Simulation summary

Experimentally, unstrained Ti2InN (P63/mmc) has a = 3.074, c = 13.975 Å (powder XRD). Experimentally, unstrained Ti2InN (hexagonal, P63/mmc) has a density of 6.54 g/cm³ (X-ray density). Within r2SCAN, Ti2InN MAX phase (uniaxial strain ε = -0.75% along [11-20]) is found to have a unit cell dimension c of 14.07 Å, a ρ_calc of 6.522 g/cm^3, an average nearest-neighbor distance of 2.314 Å, a shortest Ti nearest-neighbour distance of 2.094 Å, a largest Ti–ligand distance in the first coordination shell of 2.102 Å and a strain averaged over the two transverse directions of 0.175 %.